* HfSn2Se6 (C2/m): r2SCAN+rVV10 formation energy -0.77 eV atom⁻¹
* Rh₈CuNi (No. 123): r2SCAN+rVV10 electronic DOS in a window of about ±0.2 eV centered on the Fermi energy 1.303 states/eV per atom
* Os₂Fe₄GaSn (No. 38), under biaxial strain of +2.4% in the (010) plane: rVV10 electronic DOS in a window of about ±0.2 eV centered on the Fermi energy 0.988 states/eV per atom, spin polarisation of the electronic states near the Fermi level -5.49 %, largest local spin magnetic moment μ_spin 2.254 Bohr magnetons
* Hf₆NO (No. 143): MACE-MPA-0 (machine-learned potential) isotropic shear modulus μ (Hill approximation) 65.32 GPa, modulus of elasticity (Hill average) 172.8 GPa, highest zone-center phonon frequency of the computed cell 478.9 cm^-1, energy relative to the R3̄ ordering -1.345 meV/atom, ν (Hill average) 0.323, longitudinal sound speed in the polycrystalline material 4.347 km s⁻¹
* Pb₂Sn₂MgCdTe₆ (No. 5): PET-OMAD-S (machine-learned potential) V/N 30.3 Å³/atom
* L12 VPd₃: MACE-MPA-0 (machine-learned potential) isotropic shear modulus μ (Hill approximation) 93.00 GPa, modulus of elasticity (Hill average) 237.5 GPa, elastic stiffness coefficient c11 261.8 GPa, elastic stiffness coefficient c12 135.0 GPa, elastic stiffness coefficient c44 120.3 GPa, ν (Hill average) 0.277; vs expt.: VPd3 (I4/mmm): shear modulus 75.5 GPa (ultrasonic sound velocities at 10 MHz)
* BaCrS₂ (No. 129), +−+− spin arrangement: HSE06 computed Eg 1.76 eV
* Ag₃TiF₇ (No. 160): PET-MAD-S 1.6 (machine-learned potential) lowest q = 0 optical phonon frequency ν_opt (minus sign if imaginary) 64.21 cm^-1
* Fe₂Se₃ (No. 148): PBEsol V/N 16.0 Å³/atom
* vacancy-ordered double perovskite Cs₂PtI₆, +1.5% (111) biaxial strain, out-of-plane dimension fixed: r2SCAN E_strained − E_unstrained 1.275 meV/atom, half-trace of the in-plane stress tensor (compression negative) 0.330 GPa
* IrCo₂Cu₂Al (No. 44), under 6 GPa pressure: r2SCAN electronic DOS in a window of about ±0.2 eV centered on the Fermi energy 0.723 states/eV per atom, spin polarisation of the electronic states near the Fermi level -47.09 %, largest local spin magnetic moment μ_spin 1.766 Bohr magnetons
* Sr2PtNi3 (R-3m): HSE06 V/N 17.6 Å³/atom